PBEsol gives cubic Au3Cu (No. 221) (uniaxial strain ε = +2% along [001]) (remark: without LO-TO splitting) a highest phonon wavenumber at q = 0 (without LO–TO splitting) of 168 cm-1.
In the lab, unstrained Ge (4-layer polytype, P63/mmc) shows a highest zone-centre phonon of 299 cm⁻¹ (powder, Raman). PET-OMat-S (machine-learned potential) gives hexagonal-diamond Ge (No. 194) (uniaxial strain ε = +2.4% along [11-20]) (remark: without LO-TO splitting) a highest phonon wavenumber at q = 0 (without LO–TO splitting) of 274 cm-1.